Within PET-OMat-S (machine-learned potential), V2Au3Zn [P4/mmm] (remark: not the ground state) is found to have a lowest optical-branch frequency at the BZ center (negative for an imaginary mode) of 52.95 1/cm.

NbW₃Se₆Te₂ [P6̄m2] (uniaxially strained by -0.8% along [11̄00]) was studied in r2SCAN+D3(BJ), where its N(E) within ~0.4 eV of EF equals 0.251 states/eV per atom, its energy difference ΔE with respect to the unstrained lattice equals 0.000 meV per atom and its uniaxial normal stress (compression negative) equals -0.476 GPa.

RuPt₃ [P4/nmm] (at p = 2.5 GPa) was studied in BEEF-vdW, where its N(E) within ~0.2 eV of EF equals 1.373 states/eV per atom.

Rh4CuAl5 [P4/mmm] (+2.4% biaxial strain in the (001) plane) was studied in SOGGA11, where its computed Eg equals 0.00 eV.

Within HSE06, SnSiO₄ [F4̄3m] is found to have an average volume per atom of 22.1 Å3/atom.

Within r2SCAN, Sc2IrCo [P4/mmm] (P4/mmm order with 67% unlike pairs) is found to have a computed Eg of 0.00 eV.

cubic perovskite potassium tantalate (+2% (110) biaxial strain) was studied in r2SCAN, where its average volume per atom equals 13.1 Å3/atom. As measured, unstrained KTaO3 (Pm-3m) has a volume of 12.69 Å³/atom (298 K, diffraction).

Within HSE06, Ag4CuAl3 [P2/m] (remark: doubtful) is found to have a shear modulus (VRH average) of 35.00 GPa, a Voigt-Reuss-Hill Poisson ratio ν_VRH of 0.340, a longitudinal wave velocity of the polycrystalline aggregate of 4.406 km/s, an isotropic aggregate VS of 2.168 km/s and an elastic-constant Debye temperature TD of 287.3 K.

Within r2SCAN, Al₅Ga₂P₆As [R3m] (at p = 1 GPa) is found to have an average volume per atom of 20.5 Å3/atom.

β-GaSe [P63/mmc] (+2% uniaxial strain along [11-20]) was studied in HSE06+D3, where its cell length a equals 3.766 Å, its c-axis length equals 16.32 Å, its mass per unit volume equals 4.870 g/cc, its mean nearest-neighbour distance equals 2.453 Å, its minimum first-shell coordination distance d_min of Se equals 2.456 Å and its first-shell Se bond distance (max.) equals 2.471 Å. Experiment gives unstrained GaSe (P63/mmc) a = 3.75, c = 15.92 Å (diffraction). Experiment gives unstrained GaSe (hexagonal, P63/mmc) a density of 5.03 g/cm³.

Within HISS+SOC, SiSeS [P4/mbm] is found to have an average volume per atom of 19.3 Å3/atom.

L21 TiCo₂Al (uniaxially strained by +1% along [001]) was studied in PBEsol, where its computed Eg equals 0.00 eV.

germanium (Ge) [P6₃/mmc] was studied in SCAN, where its average volume per atom equals 18.4 Å3/atom. Measurements on Ge (Fd-3m) find a volume of 22.63 Å³/atom (diffraction).

Within HSE06, Mg₂Hg₂STe₃ [P3m1] is found to have an average electron effective mass of 0.08 m_e.

Within HSE06+D3, C₇H₃F₂N [P2₁/m] (at p = 3 GPa) is found to have a cell length a of 3.502 Å, a unit cell dimension b of 7.271 Å, a c-axis length of 10.12 Å, a mass per unit volume of 1.793 g/cc, a mean nearest-neighbour distance of 1.194 Å and a minimum first-shell coordination distance d_min of H of 1.076 Å.

NiCo₆Ag [P4/mmm] was studied in EAM (force field), where its average volume per atom equals 12.0 Å3/atom.

Within r2SCAN+D4, monoclinic benzene (C6H6) [P21/c] is found to have an average volume per atom of 9.3 Å3/atom. Experimentally, it has a volume of 8.31 Å³/atom (120 K, diffraction).

delafossite LaCuO2 [R-3m] (+3% biaxial strain in the (11-20) plane) was studied in vdW-DF, where its average volume per atom equals 20.0 Å3/atom. As measured, unstrained LaCuO2 (R-3m) has a volume of 18.10 Å³/atom (diffraction).

Within HSE06, Li₂HgGeS₂Se₂ [Fmm2] (+2% (001) biaxial strain, out-of-plane dimension fixed) is found to have an average electron effective mass of 0.20 m_e.

cobalt digermanide (CoGe₂) [Cmce] (+4.5% (100) biaxial strain) was studied in r2SCAN, where its average volume per atom equals 14.9 Å3/atom.

Ni₂Se₃S [Cm] was studied in r2SCAN+D3(BJ), where its N(E) within ~0.4 eV of EF equals 0.441 states/eV per atom and its relative energy vs. the C2/m ordering with 42% heteroatomic pairs equals -0.815 meV per atom.

CeFe₂Al₃ [P6/mmm] was studied in PET-OMat-S (machine-learned potential), where its average volume per atom equals 16.4 Å3/atom.

Within HSE06, LiHg₂AlSe₄ [I4̄2m] is found to have a computed Eg (direct) of 1.615 eV.

Ba₂ScBiN₆ [P4/mmm] (uniaxially strained by +0.8% along [110]) was studied in HSE06, where its average volume per atom equals 15.9 Å3/atom.

Within MACE-MPA-0 (machine-learned potential), Ag₆SbPSe₆ [R3] (remark: without LO-TO splitting) is found to have a highest-frequency Γ mode without LO–TO splitting of 293 1/cm.

Within CAM-B3LYP, SiGeS₄ [P1] is found to have a computed Eg of 6.70 eV.

Within r2SCAN, Ti₃Au₅ [P4/mmm] ([001], [100] shear strain component = +1.5%) is found to have a mean nearest-neighbour distance of 2.791 Å, a minimum first-shell coordination distance d_min of Ti of 2.785 Å and a first-shell Ti bond distance (max.) of 2.953 Å.

Sn5Pb3Si2 [Imm2] was studied in MS0, where its N(E) within ~0.2 eV of EF equals 0.123 states/eV per atom.

BaYbCu2Se2F2 [P4mm] (on the lattice of BaEuCu2Se2F2) was studied in HSE06 (remark: doubtful: the pseudopotential, basis or grid may have caused an error; 4f levels left out), where its computed Eg equals 2.34 eV.

AgSn₂Sb [P4/mmm] was studied in BEEF-vdW, where its average volume per atom equals 28.5 Å3/atom.

Within PBEsol, NbRhPtPd [P4mm] is found to have a ΔHf of -0.35 eV per atom.

Within EAM (force field), TiMo4Al [C2/m] (+0.75% uniaxial strain along [001]) is found to have an energy difference ΔE with respect to the unstrained lattice of 0.607 meV per atom and a uniaxial normal stress (compression negative) of 1.606 GPa.